Simulation summary

crystal & symmetry & case & method & remark & result & expt. \\
\hline
beta-indium sesquiselenide & - & ε$_{biax}$ = -1.5% in the (0001) plane & PBE+D3(BJ) & - & lattice constant a 3.911 Å; lattice constant c 27.63 Å; density 6.350 g/cm³; mean distance to the nearest neighbour 2.701 Å; shortest distance from Se to its first shell of neighbours 2.645 Å; longest distance from Se to its first shell of neighbours 2.924 Å & unstrained In2Se3 (hexagonal): density 5.8 g/cm³ (298 K); unstrained In2Se3 (α (rhombohedral, R), R-3m): a = 4.025, c = 28.762 Å \\
AlB2-type zirconium boride & P6/mmm & - & AM05 & - & density of states within about 0.2 eV of the Fermi level 0.102 states/eV per atom & - \\
Ti4VCN4 & Immm & +1.6% biaxial strain in the (001) plane & MACE-MPA-0 (machine-learned potential) & - & volume 9.6 Å³ per atom & - \\
K$_{4}$NaCl$_{5}$ & I4/m & at p = 4 GPa & MACE-MPA-0 (machine-learned potential) & - & volume 26.1 Å³ per atom & - \\
barium iron tantalate (Ba$_{2}$FeTaO$_{6}$) & P4/mmm & - & DFT-PBE & - & lattice constant a 4.035 Å; lattice constant c 8.536 Å; density 7.258 g/cm³; mean distance to the nearest neighbour 2.164 Å & - \\
tritin tetranitride (Sn$_{3}$N$_{4}$) & I$\bar{4}$3d & - & PET-OMat-S+D3(BJ) (machine-learned potential) & - & shear modulus (Hill average) 31.19 GPa; Young's modulus (Hill average) 81.56 GPa; elastic constant C11 80.99 GPa; elastic constant C12 65.34 GPa; elastic constant C44 70.80 GPa & Sn3N4 (γ, spinel, Fd-3m): shear modulus 64 GPa (nanoindentation) \\
TiHfGe2Si2 & C2 & - & DFT (LDA) & - & density of states within about 0.2 eV of the Fermi level 0.343 states/eV per atom & - \\
willemite-II trisilicon tetranitride & - & - & GFN1-xTB (tight binding) & doubtful & hole mass (harmonic mean over directions) 2.413 m_e & - \\
Ba$_{2}$SeS & P4/mmm & - & GW (G0W0@LDA) & - & calculated band gap 3.07 eV & - \\
Si2GeSn & P3m1 & - & r²SCANh & - & calculated band gap 0.00 eV & - \\
kagome LuMn$_{6}$Sn$_{6}$ & P6/mmm & collinear AFM, moments changing sign from one (10$\bar{1}$1) plane to the next & DFT-PBE & - & density 8.495 g/cm³; mean distance to the nearest neighbour 2.793 Å & - \\
In$_{3}$BAl$_{2}$N$_{6}$ & Cm & - & DFT-PBE & - & density 5.537 g/cm³; mean distance to the nearest neighbour 1.885 Å; lattice constant a 12.06 Å; lattice constant b 3.269 Å; lattice constant c 7.724 Å; β of the conventional cell 103.8 ° & - \\
cubic Laves phase LaAl2 & Fd-3m & - & DFT-PBEsol & - & density of states within about 0.2 eV of the Fermi level 0.645 states/eV per atom & - \\
Cu$_{2}$InAlSe$_{4}$ & P$\bar{3}$m1 & [11$\bar{2}$0] axis strained uniaxially by +1.5% & DFT-PBE & - & volume 25.2 Å³ per atom & - \\
cubic gallium monoarsenide & - & ε$_{biax}$ = +3% in the (001) plane & DFT-PBEsol & - & volume 23.4 Å³ per atom & unstrained GaAs (F-43m): volume 22.59 Å³/atom (diffraction) \\
zirconium nitride fluoride (ZrNF) & F$\bar{4}$3m & [001] axis strained uniaxially by +0.5% & DFT-PBEsol & - & volume 11.4 Å³ per atom & - \\
Hg$_{4}$Te$_{3}$Se & P$\bar{4}$3m & - & r²SCAN+D3(BJ) & - & calculated band gap 0.00 eV & - \\
MnRu2Al & I4/mmm & on the lattice of MnFe2Al & DFT-PBEsol & - & mean distance to the nearest neighbour 2.423 Å; mean distance from the Ru site to its 8 nearest neighbours 2.423 Å & - \\
TaW$_{7}$ & C2/m & ε$_{biax}$ = -1.5% in the (001) plane & EAM (force field) & - & volume 15.8 Å³ per atom & - \\
Ga4O4TeSe & Cmmm & - & DFT-r2SCAN & - & density 6.423 g/cm³; mean distance to the nearest neighbour 2.226 Å; lattice constant a 5.041 Å; lattice constant b 11.18 Å; lattice constant c 5.039 Å; mean distance from the Ga site to its 4 nearest neighbours 2.002 Å & - \\
In$_{5}$GaN$_{6}$ & P3m1 & [0001] axis strained uniaxially by -0.5% & DFT-PBE & - & lattice constant a 3.529 Å; lattice constant c 17.08 Å; density 6.564 g/cm³; mean distance to the nearest neighbour 2.125 Å; shortest distance from In to its first shell of neighbours 2.159 Å; longest distance from In to its first shell of neighbours 2.202 Å & - \\
InAlN2 & P3m1 & - & DFT-HSE06 & - & calculated band gap 2.09 eV & Al0.5In0.5N (alloy, wurtzite, P63mc): optical gap 2.56 eV (film, sputtered on sapphire, degenerate n-type 10^20-10^21 cm-3, Burstein-Moss shifted) \\
Pb$_{2}$ZrGeN$_{4}$ & Cm & ε$_{biax}$ = -3% in the (100) plane & DFT-PBEsol & - & hole mass (harmonic mean over directions) 0.673 m_e; energy relative to the unstrained cell 14.23 meV/atom; mean in-plane stress, positive in tension -4.613 GPa & - \\
ε-iron monosilicide & - & [001] axis strained uniaxially by -1% & DFT-PBE & - & volume 10.9 Å³ per atom & - \\